compound & space group & system & experiment & theory & remark & result \\
\hline
Ti2Ge & I4/mcm & - & - & MACE-MPA-0 (machine-learned potential) & - & E − E(P-62m) 67.91 meV atom⁻¹ \\
CuAg & Fd-3m & - & - & LDA & doubtful & density of states N(E) averaged over approximately E_F ± 0.2 eV 0.297 states/eV per atom \\
SnGeHfO6 & P312 & - & - & SOGGA11 & - & C33 239.3 GPa; C44 102.6 GPa; VRH Poisson's ratio 0.273; longitudinal wave velocity of the polycrystalline aggregate 6.420 km s⁻¹; polycrystalline transverse sound velocity 3.590 km s⁻¹; elastic Debye temperature θ_D 528.5 K \\
Pb2NiN2 & Fmmm & - & - & HSE06 & - & maximum site-projected spin moment 1.327 μ_B \\
Ba2BiO6 & Fm-3m & - & - & PBEsol & - & ΔH_f -1.3 eV/atom \\
BiNbO4 & I41/a & - & - & r2SCAN+rVV10 & - & CBM effective mass 1.00 m_e \\
PdSi & P213 & lattice parameters set to PdGa values & - & LDA & - & density of states N(E) averaged over approximately E_F ± 0.2 eV 0.359 states/eV per atom \\
Au2MgSiS4 & Pmn21 & - & - & PET-MAD-S 1.6 (machine-learned potential) & - & cell volume per atom 22 Å^3/atom \\
Cu2ZrTe3 & C2/m & at a pressure of 4 GPa & - & PBEsol & - & lowest zone-center optical phonon frequency (negative if imaginary) 41.56 cm^-1 \\
Ca2Rh3In & R-3m & - & - & PBEsol & without LO-TO splitting & highest phonon wavenumber at q = 0 (without LO–TO splitting) 266 cm^-1 \\
gamma′-Ni3Al & - & (001) plane strained biaxially by +1.6% & - & MACE-MPA-0 (machine-learned potential) & without LO-TO splitting & highest phonon wavenumber at q = 0 (without LO–TO splitting) 303 cm^-1 \\
LiTl4Br3I2 & C2/m & - & - & DD-RSH-CAM+SOC & - & calculated E_gap 3.4 eV \\
Ti3VC2Ge2 & P3m1 & - & - & r2SCAN & doubtful & electron-phonon mass enhancement parameter λ 0.553 \\
TbRu2B2 & I4/mmm & - & - & PBEsol & without LO-TO splitting & highest phonon wavenumber at q = 0 (without LO–TO splitting) 564 cm^-1 \\
LaNiBi & F-43m & shear strain of +1.2% between the [001] and [110] directions & - & r2SCAN & - & calculated lowest direct bandgap 0.860 eV \\
Ti3Ni & Pm-3n & - & - & HSE06 & - & lowest zone-center optical phonon frequency (negative if imaginary) 74.46 cm^-1 \\
Lu3RhNi2 & P4/mmm & - & - & vdW-DF2 & - & ΔH_f -0.7 eV/atom \\
Cs2RbMg3H9 & R-3m & uniaxially strained by -3% along [11-20] & - & SevenNet-0 (machine-learned potential) & - & cell volume per atom 16 Å^3/atom \\
Sc2SnGeO7 & Cm & - & - & sX-LDA & doubtful: it includes the strain energy of another functional's geometry & enthalpy of mixing ΔH_mix from the C2/m end members Sc2Ge2O7 and Sc2Sn2O7 -0.285 meV atom⁻¹ \\
NbP2 & C2/m & - & - & PBEsol & without LO-TO splitting & highest phonon wavenumber at q = 0 (without LO–TO splitting) 436 cm^-1 \\
TiNbCu6 & P4/mmm & - & - & HSE06 & - & density of states N(E) averaged over approximately E_F ± 0.2 eV 0.448 states/eV per atom; G_Hill 45.25 GPa; Hill-averaged Young's modulus 123.5 GPa; C11 239.2 GPa; C12 73.90 GPa; C13 140.5 GPa \\
LaSbO4 & C2/c & lattice parameters set to LaBiO4 values & - & TM & - & calculated lowest direct bandgap 2.125 eV \\
K2NiF4-type Rb2ZnF4 & I4/mmm & - & - & PET-MAD-S 1.6 (machine-learned potential) & - & ΔH_f -2.9 eV/atom \\
Zr2AgCu & P4mm & - & - & EAM (force field) & - & highest phonon frequency at q = 0 for the cell used in the calculation 211.4 cm^-1 \\
ordered Cd0.25Zn0.75Te & Pm & lattice parameters set to MgZn3Te4 values & - & HSE06 & - & calculated lowest direct bandgap 1.984 eV \\
MnTe & Cmc21 & uniaxially strained by +0.8% along [100] & unstrained MnTe (NiAs type, P63/mmc): ordered moment = 5 μB (for Mn) & PBE0-1/3 & - & highest phonon frequency at q = 0 for the cell used in the calculation 190.5 cm^-1; maximum site-projected spin moment 4.675 μ_B; elastic strain energy 0.237 meV atom⁻¹; uniaxial stress (+ tensile, − compressive) 0.291 GPa \\
B2 IrAl & - & (110) plane strained biaxially by +2.25% & - & PBEsol & - & lowest zone-center optical phonon frequency (negative if imaginary) 240.8 cm^-1 \\
SrO & P4/nmm & - & SrO (Fm-3m): volume = 14.99 Å³/atom (diffraction) & r2SCAN+rVV10 & - & cell volume per atom 16 Å^3/atom \\
Pd3InSn2 & Cmmm & - & - & HSE06 & - & cell volume per atom 20 Å^3/atom \\
LiO8 & Cm & at 6 GPa & - & r2SCAN & - & unit-cell edge length a 7.715 Å; b lattice parameter 5.627 Å; lattice parameter c 4.798 Å; mass density 2.742 g/cm³; mean NN distance 1.305 Å; shortest Li–neighbor distance in the first coordination shell 1.968 Å \\
Mg2GaBiO6 & R3 & (10-10) plane strained biaxially by -1.5% & - & QSGW & - & calculated E_gap 4.0 eV \\
SrZnO2 & Cmcm & - & - & PBEsol & doubtful & hole effective mass (harmonic mean over directions) 1.084 m_e \\